DFT results

HSE03 gives PdBr4 (I41md) a volume of 28 Å³/atom.

GGA-PBEsol gives AlGa3P2Sb2 (P3m1, #156) (uniaxially strained by -2% along [11-20]) (remark: without LO-TO splitting) a highest zone-center phonon frequency of 419 cm-1.

r2SCAN+D3(BJ) gives Zr2SnPtSe8 (P3m1) (+1% biaxial strain in the (0001) plane) a lowest optical phonon at the zone centre (negative if imaginary) of 16.60 cm⁻¹.

Measurements on Ag3PS4 (Pmn21) find a = 7.638, b = 6.853, c = 6.498 Å (single crystal, 296 K, single-crystal XRD, on the paper's own axes). HSE06 gives Ag3PS4 (Pmn21) a lattice constant a of 7.753 Å, a lattice constant b of 6.881 Å, a lattice constant c of 6.594 Å, a density of 4.558 g/cm³, a mean distance to the nearest neighbour of 2.239 Å and a mean distance from P to its 4 nearest neighbours of 2.056 Å.

GGA-PBEsol predicts that Zr4Ta4Al3Ga (Amm2) has a density of 9.090 g/cm³, a mean distance to the nearest neighbour of 2.781 Å, a lattice constant a of 5.475 Å, a lattice constant b of 5.473 Å, a lattice constant c of 15.11 Å and a mean distance from the Ta site to its 8 nearest neighbours of 2.768 Å.

HSE06 gives CdNaKO2 (C2/m, #12) (fixed RbNaCdO2 cell) (remark: without LO-TO splitting) a highest zone-center phonon frequency of 477 cm-1.

LDA gives GaNbO4 (gallium orthoniobate) (I-4, #82) (uniaxial [110] strain of +2%, laterally clamped) an energy relative to the unstrained cell of 2.869 meV/atom and a uniaxial stress, positive in tension of 2.111 GPa.

r²SCAN gives NaCsSeF6 (P312, #149) a lowest optical phonon at the zone centre (negative if imaginary) of 43.22 cm⁻¹, a mean electronic relative permittivity of 2.082, a long-wavelength refractive index (mean over directions) of 1.443 and a birefringence (extraordinary less ordinary index) of -0.004.

GGA-PBEsol gives NiTiSi (P63mc, #186) a lattice constant a of 3.900 Å, a lattice constant c of 5.951 Å, a density of 5.706 g/cm³ and a mean distance to the nearest neighbour of 2.371 Å.

r²SCAN predicts that AgPdPtSi (P4mm, #99) has a formation energy of -0.4 eV/atom.

Experimentally, PdSi (Pnma) has a = 5.65, b = 3.4, c = 6.15 Å (powder, X-ray diffraction, on the paper's own axes) and a density of 7.69 g/cm³. r²SCAN predicts that MnP-type palladium monosilicide has a lattice constant a of 5.569 Å, a lattice constant b of 3.454 Å, a lattice constant c of 6.139 Å, a density of 7.565 g/cm³, a mean distance to the nearest neighbour of 2.437 Å and a shortest distance from Pd to its first shell of neighbours of 2.437 Å.

DD-RSH-CAM+SOC predicts that Zn4SnS5 (Imm2, #44) has a calculated smallest direct gap of 1.959 eV.

PET-OMat-S (machine-learned potential) predicts that Ba4AsBr4Cl (Immm, #71) has a shear modulus (Hill average) of 10.00 GPa, a Young's modulus (Hill average) of 25.35 GPa, a highest zone-centre vibration of the computed cell of 145.4 cm⁻¹, an energy of mixing from Ba4AsBr5 and Ba4AsCl5 in the Immm structure of 6.920 meV/atom, a Poisson's ratio (Hill average) of 0.268 and a longitudinal speed of sound in a polycrystal of 2.812 km/s.

r2SCAN+D3(BJ)-ATM gives LiBC4As4 (P-43m, #215) a volume of 30 Å³/atom.

In experiments on BP (F-43m), the smallest direct gap is 4.25 eV (film, photo- and electroreflectance). r2SCANh gives BP (boron monophosphide) (P42/mnm, #136) a calculated smallest direct gap of 2.022 eV.

r2SCANh gives RbNaZn2Sb2 (P-3m1) a calculated band gap of 1.5 eV.

In the lab, RuAl (Pm-3m) shows a volume of 13.39 Å³/atom (diffraction). r2SCAN+rVV10 predicts that B2 RuAl (Pm-3m) has a volume of 13 Å³/atom.

GFN1-xTB (tight binding) predicts that CV2 (P-3m1, #164) (uniaxially strained by +1.2% along [11-20]) (remark: without LO-TO splitting) has a highest zone-center phonon frequency of 425 cm-1.

r²SCAN gives FeYB (P4/nmm, #129) a volume of 16 Å³/atom.

r²SCAN gives NaCsGe2H6 (Pm, #6) a mean electron effective mass of 0.53 m_e.

PET-OMat-S (machine-learned potential) predicts that SnCdAg2S2Se2 (Fmm2, #42) has a volume of 27 Å³/atom.

r²SCAN gives Zn2NbTi (P4/mmm, #123) (uniaxially strained by +1% along [100]) a lowest optical phonon at the zone centre (negative if imaginary) of 149.6 cm⁻¹.

r²SCAN predicts that Al2In4N5P (P3m1, #156) has a formation energy of -0.4 eV/atom.

r2SCAN+D3(BJ) predicts that BTeF (R3m, #160) has a lowest optical phonon at the zone centre (negative if imaginary) of 188.0 cm⁻¹.

r²SCAN gives PdRb2Se2 (Immm, #71) (remark: without LO-TO splitting) a highest zone-center phonon frequency of 229 cm-1.

GGA-PBEsol gives SnPb3STe3 (R3m, #160) (remark: doubtful: the gap is so narrow that the bands may be inverted) a hole mass (harmonic mean over directions) of 0.092 m_e.

HSE06 gives CuLa2O2 (I4/mmm, #139) a lowest optical phonon at the zone centre (negative if imaginary) of 62.09 cm⁻¹.

optB86b-vdW gives Zr3C2N (I4/mmm) a formation energy of -1.4 eV/atom.

HSE06 gives Zn2As (P4/nmm, #129) (remark: doubtful: it includes the strain energy of another functional's geometry) a formation energy of 0.1 eV/atom.

Experiment gives unstrained GeTe (distorted rock salt, R3m) a band gap of 0.6 eV. HSE06 predicts that α-germanium(II) telluride (biaxially strained by +1% in the (0001) plane) has a calculated band gap of 0.8 eV.

GGA-PBEsol gives AlAgPdHf (F-43m, #216) (fixed HfPdAgIn cell) an electron-phonon coupling constant λ of 0.775 and an electrons' mean free path at 300 K of 3.199 nm.

GGA-PBEsol gives TiAl3-type Ni3Ta a phonon-limited resistivity at 300 K of 9 μΩ cm.